BiSbSeTe₂, nanosheet, uniaxial strain of +3% in the sheet plane, transverse to the shortest primitive vector; r²SCAN; ionization energy 5.4 eV
Ge₂SeCTe₅ in P3m1; GGA-PBE (remark: doubtful: it includes the strain energy of another functional's geometry); formation energy per atom 0.5 eV/atom
Sr₂Zn₃O₅ in Immm, under an applied pressure of 4 GPa; GGA-PBE; unit-cell parameter a 3.346 Å; lattice constant b 4.219 Å; lattice constant c 18.43 Å; theoretical density 5.763 g/cm^3; average distance from each atom to its closest neighbor 2.123 Å
SrTiO₃ in R3m; GGA-PBE; static ε_r 117 [experiment: SrTiO3 (Pm-3m): static permittivity 300 (microwave)]
CoPd2Ni in Cm; EAM (force field); volume per atom 13 A^3/atom
ordered GaSe₀.₂₅S₀.₇₅ in Pm; GW (G0W0 from PBE); calculated minimum direct energy gap 2.889 eV
TiGeO₄ in Cmmm; GGA-PBE; calculated minimum direct energy gap 1.293 eV
hexagonal CsMgCl₃, [0001] axis strained uniaxially by -0.75%; GGA-PBEsol; m_h* (harmonic average over directions) 2.260 m₀
NaScO₂ in I4₁/amd; GGA-PBEsol; theoretical density 3.690 g/cm^3; average distance from each atom to its closest neighbor 2.115 Å; unit-cell parameter a 4.387 Å; lattice constant c 9.348 Å; average distance from the Na site to its 4 nearest neighbors 2.208 Å
AgNO3 in R3m; WC; m_e* 0.80 m₀
Sn₂AsBr in Pmn2₁, biaxially strained by +1% in the (010) plane; rev-vdW-DF2; m_h* (harmonic average over directions) 0.331 m₀; elastic strain energy 0.864 meV atom⁻¹; mean biaxial stress (tension positive) 0.495 GPa
rock-salt LiBr, under an applied pressure of 10 GPa; PET-OMAD-S (machine-learned potential); volume per atom 16 A^3/atom [experiment: LiBr (Fm-3m) at ambient pressure: volume 20.81 Å³/atom (diffraction)]